{"formula": "rhombohedral HgZn4S2Te3", "sg": "R3m, no. 160", "case": "-0.5% biaxial strain in the (0001) plane", "xc": "r2SCAN", "volume [Å³/atom]": 25.9}
{"formula": "monoclinic LiMgSc8Cu2Zn4", "sg": "P2/m, no. 10", "xc": "PBEsol", "volume [Å³/atom]": 18.3}
{"formula": "CaPb2S3", "sg": "I4/mmm", "xc": "LDA", "volume [Å³/atom]": 24.0}
{"formula": "monoclinic H2MnO2", "sg": "C2/m, no. 12", "case": "-3% biaxial strain in the (001) plane", "xc": "rev-vdW-DF2", "volume [Å³/atom]": 8.5, "measured": "unstrained H2MnO2 (P-3m1): volume = 8.20 Å³/atom (300 K, diffraction)"}